Calculated properties

RhMoTa6 (Cmmm, #65), fixed V6MoRh cell by HSE06 -> DOS near E_F (about ±0.2 eV) 0.382 states/eV per atom
Hf2TiInC (P4/mmm) by r²SCAN -> ΔH_f -0.60 eV atom⁻¹
AlNb2TiC2 (P3m1, #156) by PET-OMat-S (machine-learned potential) -> wavenumber of the lowest-lying optical phonon at the Brillouin zone centre (negative if imaginary) 65.05 cm⁻¹
InNiPt2 (P4/mmm, #123) by PET-OMat-S (machine-learned potential) (remark: without LO-TO splitting) -> highest optical phonon frequency at Γ 193 cm⁻¹
bromellite (BeO) by rVV10 -> volume per atom 7.0 Å3/atom [expt.: volume 6.90 Å³/atom (diffraction)]
InB3P4 (P-4m2) by PBEsol -> wavenumber of the lowest-lying optical phonon at the Brillouin zone centre (negative if imaginary) 69.23 cm⁻¹
PtNb4 (Fmmm, #69), fixed Nb4Ni cell by vdW-DF2 -> DOS near E_F (about ±0.2 eV) 1.125 states/eV per atom
AlZn2AgO4 (I-42m, #121) by r²SCAN (remark: doubtful) -> static dielectric constant 8.9
BaSrAuAs (F-43m) by MS2 -> volume per atom 29.3 Å3/atom
GaZnTiHf (I-4m2, #119) by PBEsol -> intrinsic resistivity at 300 K 30.8 micro-ohm cm
InTa7 (Fm-3m, #225) by r²SCAN -> calculated density 15.42 g cm⁻³, ⟨d_NN⟩ 2.974 Å, unit-cell edge length a 8.410 Å, mean Ta-site bond distance (CN = 12) 2.974 Å
Zn2NbTi (P4/mmm, #123), ε_[100] = +1%, uniaxial by HSE06 -> wavenumber of the lowest-lying optical phonon at the Brillouin zone centre (negative if imaginary) 159.4 cm⁻¹